Simulation summary

cubic TiC; WC; density of states within about 0.2 eV of the Fermi level 0.151 states/eV per atom; mean Fermi velocity 5.604 10⁵ m/s
monoclinic Ir$_3$Rb$_2$CsS$_6$ (#8), +1% biaxial strain in the (001) plane; MS-B86bl; volume 22.3 Å³/atom
orthorhombic Sn$_2$CaSe$_3$ (#71); PBEsol; volume 26.3 Å³/atom
Ga3AsSb2 (P3m1), at 8 GPa; r²SCAN+SOC; volume 24.1 Å³/atom
cubic CoAu$_7$ (#225); LDA+SOC (remark: not the ground state); density of states within about 0.2 eV of the Fermi level 1.072 states/eV per atom; largest spin moment on one atom 1.616 μB; largest orbital moment on one atom, in size 0.181 μB
rhombohedral CdI$_2$ (#166); rVV10; volume 36.8 Å³/atom; vs experiment: CdI2 (P3m1): volume = 35.48 Å³/atom (diffraction)
orthorhombic NbHf$_2$VC$_4$ (#65); PBEsol; volume 11.1 Å³/atom
orthorhombic ZrGeO$_4$ (#65), -0.75% uniaxial strain along [100]; DD-r²SCANH; calculated smallest direct gap 3.812 eV
tetragonal LaVO4 (I41/amd); r2SCAN; calculated band gap 3.41 eV; vs experiment: LaVO4 (monoclinic monazite, P21/c): band gap = 3.5 eV (powder)
monoclinic ordered Mg$_{0.75}$Cd$_{0.25}$O (#12); HSE06; calculated smallest direct gap 4.418 eV
chalcopyrite MgSiP$_2$, +2% uniaxial strain along [110]; r2SCAN; lattice constant a 5.781 Å; lattice constant c 10.03 Å; density 2.266 g/cm³; mean distance to the nearest neighbour 2.326 Å; shortest distance from Mg to its first shell of neighbours 2.550 Å; longest distance from Mg to its first shell of neighbours 2.565 Å; vs experiment: unstrained MgSiP2 (chalcopyrite, I-42d): a = 5.718 Å (298 K), density = 2.3 g/cm³ (298 K, X-ray)
Ag2Ga5Al (I4/mmm); MACE-MPA-0 (machine-learned potential); volume 18.2 Å³/atom
tetragonal AgPt$_2$Ti (#139); PET-OMat-S (machine-learned potential); energy of formation -0.62 eV/atom
rhombohedral KGeAs (#160); PBEsol+D3(BJ) (remark: doubtful: it includes the strain energy of another functional's geometry); energy of formation -0.32 eV/atom
VNO (P21/c), on the lattice of NbNO; HSE06; calculated band gap 1.13 eV
Nowotny–Juza ZnLiP, -3% biaxial strain in the (111) plane; PBEsol+D3; energy relative to the unstrained cell 15.51 meV/atom; mean in-plane stress, positive in tension -5.820 GPa
rhombohedral IrNaSSe (#160); MS2 (remark: doubtful: it includes the strain energy of another functional's geometry); energy of formation -0.61 eV/atom
orthorhombic VSc$_3$O$_4$Cl$_4$ (#42); r²SCAN+D3(BJ) (remark: doubtful); mean electron mass 4.37 m_e
rhombohedral PbVO$_2$ (#166), +2% uniaxial strain along [11-20], other dimensions held; SevenNet-l3i5 (machine-learned potential); lowest optical phonon at the zone centre (negative if imaginary) 49.58 cm⁻¹
trigonal GaK$_2$O$_2$F (#164); PBEsol; energy of formation -2.00 eV/atom
InGa3Te2Se2 (R3m), -0.5% biaxial strain in the (0001) plane; rVV10 (remark: without LO-TO splitting); top optical phonon 267 cm-1
rhombohedral CdSnS$_2$ (#166); HSE06; calculated band gap 0.84 eV
tetragonal K$_3$H$_2$F (#139); DD-r²SCANH; calculated smallest direct gap 7.297 eV
orthorhombic CrAs$_2$ (#58); PBEsol (remark: not the ground state); elastic Debye temperature 391.0 K
orthorhombic ScSi (#62), on the lattice of TiSi; r²SCAN-L; density of states within about 0.2 eV of the Fermi level 0.521 states/eV per atom
orthorhombic PtSr$_2$O$_4$ (#65), on the lattice of Ca2PtO4; DD-r²SCANH; calculated smallest direct gap 3.702 eV
tetragonal In$_2$MnSc$_3$ (#123); HISS (remark: doubtful); volume 21.9 Å³/atom
BaSnS3 (C2/m); SevenNet-l3i5 (machine-learned potential) (remark: without LO-TO splitting); top optical phonon 330 cm-1
rhombohedral ZrSc$_2$N$_2$ (#166); r2SCAN; density of states within about 0.2 eV of the Fermi level 0.479 states/eV per atom; Drude plasma energy (in the basal plane) 3.136 eV; resistivity times mean free path, ρλ (mean over directions) 21.41 10⁻¹⁶ Ω m²; resistivity times mean free path, ρλ (in the basal plane) 17.26 10⁻¹⁶ Ω m²; resistivity times mean free path, ρλ (along c) 41.23 10⁻¹⁶ Ω m²
orthorhombic Mn$_2$CdNAs (#63); r2SCAN (remark: doubtful: it relaxed to a cell whose proportions differ from the given one's by over 8%); calculated band gap 0.00 eV
monoclinic ordered SrGa$_{1.5}$Al$_{0.5}$ (#8); PBEsol; mean distance from the Ga site to its first shell of neighbours 3.024 Å
spinel V$_2$MgO$_4$; LDA (remark: not the ground state); net moment 0.46 μB/atom